Calculated properties

[GGA-PBEsol] monoclinic In₂O₃ [C2/m, monoclinic], +1.5% [100] uniaxial strain (remark: without LO-TO splitting): highest-frequency Γ mode without LO–TO splitting = 610 cm⁻¹; vs measured: In2O3 (Ia-3): highest zone-centre phonon 636 cm⁻¹ (at 10 K, by Raman spectroscopy, on a single crystal)
[MACE-MPA-0 (machine-learned potential)] LiCaCoH6 [F-43m] (remark: without LO-TO splitting): highest-frequency Γ mode without LO–TO splitting = 1862 cm⁻¹
[r²SCAN] tetragonal V₂Cr₃ [I4/mmm, tetragonal] (remark: without LO-TO splitting): highest-frequency Γ mode without LO–TO splitting = 345 cm⁻¹
[PET-OMat-S (machine-learned potential)] orthorhombic MgSeO₄ [Pmn2₁, orthorhombic] (remark: without LO-TO splitting): highest-frequency Γ mode without LO–TO splitting = 890 cm⁻¹
[Stillinger-Weber (force field)] trigonal ordered ZnSe₀.₁₂₅Te₀.₈₇₅ [P3m1, trigonal] (remark: without LO-TO splitting): highest-frequency Γ mode without LO–TO splitting = 302 cm⁻¹
[GGA-PBEsol] orthorhombic PdAs₂ [Pnnm, orthorhombic] (remark: without LO-TO splitting): highest-frequency Γ mode without LO–TO splitting = 255 cm⁻¹
[r²SCAN] hexagonal BaCuAs [P6̄m2, hexagonal], lattice parameters set to BaPdAs values (remark: without LO-TO splitting): highest-frequency Γ mode without LO–TO splitting = 160 cm⁻¹
[GGA-PBEsol] tetragonal Pd₂HfGe₂ [I4/mmm, tetragonal] (remark: without LO-TO splitting): highest-frequency Γ mode without LO–TO splitting = 328 cm⁻¹
[r²SCAN] rhombohedral Cd₄MgS₄Se [R3m, rhombohedral] (remark: without LO-TO splitting): highest-frequency Γ mode without LO–TO splitting = 367 cm⁻¹
[r²SCAN] GaAlNP [R3m], -1% biaxial strain in the (0001) plane (remark: without LO-TO splitting): highest-frequency Γ mode without LO–TO splitting = 685 cm⁻¹
[r²SCAN] GdSnN [P4/nmm], at 0.5 GPa (remark: without LO-TO splitting): highest-frequency Γ mode without LO–TO splitting = 529 cm⁻¹
[GGA-PBEsol] trigonal Ga₂Al₂N₃P [P3m1, trigonal], +1.6% isotropic strain within the (0001) plane (remark: without LO-TO splitting): highest-frequency Γ mode without LO–TO splitting = 712 cm⁻¹
[r²SCAN] BaCaTe2 [P4/mmm] (remark: without LO-TO splitting): highest-frequency Γ mode without LO–TO splitting = 134 cm⁻¹
[GGA-PBEsol] HgCd2Sn2Te5 [Imm2] (remark: without LO-TO splitting): highest-frequency Γ mode without LO–TO splitting = 119 cm⁻¹
[GGA-PBEsol] rhombohedral Hg₂Cd₃S₄Se [R3m, rhombohedral], +3% biaxial strain in (0001), no Poisson relaxation (remark: without LO-TO splitting): highest-frequency Γ mode without LO–TO splitting = 268 cm⁻¹
[r²SCAN] Si [Ia-3], +3% uniaxial strain along [001] (remark: without LO-TO splitting): highest-frequency Γ mode without LO–TO splitting = 453 cm⁻¹; vs measured: unstrained Si (diamond, Fd-3m): highest zone-centre phonon 15.56 THz, or 519 cm⁻¹ (Raman spectroscopy)